First-principles data

Fe₇Ni (Cmmm) ((001) plane strained biaxially by +2.4%) was studied in EAM (force field), where its volume equals 11.9 Å³ per atom. Within PET-OMat-S (machine-learned potential), CoNiSi₂ (P2₁) ((010) plane strained biaxially by +1.2%) is found to have a volume of 11.2 Å³ per atom. Within r²SCAN+rVV10, Sn₂ZrS₄Te₂ (P3̄m1) (ε_[112̄0] = -2.25%, uniaxial) is found to have a volume of 25.8 Å³ per atom. As measured, C12H12Br2Cl2CuN2 (P-1) has a volume of 12.40 Å³/atom (111 K, diffraction). Within r²SCAN+D3(BJ), C12H12Br2Cl2CuN2 (P-1) is found to have a volume of 11.9 Å³ per atom.